Calculated properties

ordered ZnS0.5Se0.5 (space group R3m), under uniaxial strain of -0.8% in the [0001] direction
functional: SevenNet-0 (machine-learned potential)
average volume per atom: 21.8 A^3/atom

Sn2NF (space group Pmn21)
functional: rev-vdW-DF2
average volume per atom: 18.9 A^3/atom

HgMnSe2 (space group P3m1)
functional: SevenNet-0 (machine-learned potential)
average volume per atom: 28.3 A^3/atom

ReWS2Te2 (space group P-6m2)
functional: r2SCAN+D3(BJ)
average volume per atom: 21.6 A^3/atom

ordered Ti0.5Hf0.5O2 (space group Cmmm), biaxially strained by -1.6% in the (001) plane
functional: LDA
average volume per atom: 10.9 A^3/atom

Bi2InAg (space group P-6m2)
functional: SCAN
average volume per atom: 28.3 A^3/atom

CoMo (space group P4/mmm)
functional: r2SCAN
average volume per atom: 13.2 A^3/atom

cuprite-type Ag2O
functional: SevenNet-l3i5 (machine-learned potential)
average volume per atom: 18.9 A^3/atom
experimental value: volume 17.50 Å³/atom (diffraction)